* Ge₂H₄O₂SSe [Pc, monoclinic]: r²SCAN+rVV10 formation energy per atom -0.30 eV/atom
* cesium tungsten fluoride (Cs₂WF₅) [P4/mmm, tetragonal]: HSE06 (remark: doubtful: a missing or small moment may come from starting with too little spin, or none) theoretical bandgap 0.00 eV
* ZrPo [P63/mmc], +1.5% uniaxial strain along [1-100]: MS1 cell volume per atom 25.6 Å^3/atom; vs experiment: unstrained ZrPo (P63/mmc): volume 24.30 Å³/atom (diffraction)
* C₁₆H₁₂N₈Te₂ [P1̄, triclinic]: SOGGA theoretical bandgap 1.86 eV
* Mg-Rh-Hg-Ag compound Mg₄RhHg₂Ag [R3̄m, rhombohedral]: HSE06 density of states within about 0.2 eV of the Fermi energy 0.275 states/eV per atom
* lithium chromium sulfide (LiCrS₂) [C2/m, monoclinic], at 3 GPa: HSEsol magnetic moment per atom 0.00 μB/atom
* ordered Sn₀.₅Ge₁.₅C₃ [I4̄m2, tetragonal]: MS1 formation energy per atom 0.92 eV/atom
* Ca-Li compound CaLi [Pm3̄m, cubic]: rSCAN cell volume per atom 32.3 Å^3/atom
* GeI₄ [I4̄2m, tetragonal], at 6 GPa: HSE06+D3 average electron effective mass 0.36 m0
* RhNi3Cu4 [I4/mmm], at 5 GPa: PBEsol+DMFT max. long-lived d moment (PM state) 0.364 μB, largest unscreened (instantaneous) d-shell local moment 1.136 μB, quasiparticle mass enhancement 1.855
* zinc aluminum tin oxide (ZnAl₂SnO₆) [R3, rhombohedral]: GGA-PBEsol cell volume per atom 9.8 Å^3/atom
* Be₂Cd₃SSe₄ [I4̄m2, tetragonal], -3% biaxial strain in the (001) plane: PET-OMat-S+D3(BJ) (machine-learned potential) cell volume per atom 22.0 Å^3/atom
* 1T-NbS₂ [P3̄m1, trigonal], at 2 GPa: rev-vdW-DF2 cell volume per atom 18.5 Å^3/atom
* W-Co compound W₅Co [Cmmm, orthorhombic]: HSE06 density of states within about 0.2 eV of the Fermi energy 0.379 states/eV per atom, spin polarization P close to the Fermi level 18.91 %, largest atomic spin magnetic moment 2.075 μB
* Ba2TaSnO6 [P4/mmm]: optB86b-vdW theoretical bandgap 0.00 eV
* titanium vanadium oxide (TiVO₄) [Pmc2₁, orthorhombic]: r²SCAN Voigt–Reuss–Hill shear modulus 59.89 GPa, modulus of elasticity (Hill average) 147.3 GPa, largest atomic spin magnetic moment 0.842 μB, ν_H 0.230, longitudinal sound speed in the polycrystalline material 6.445 km/s, polycrystalline shear wave velocity 3.819 km/s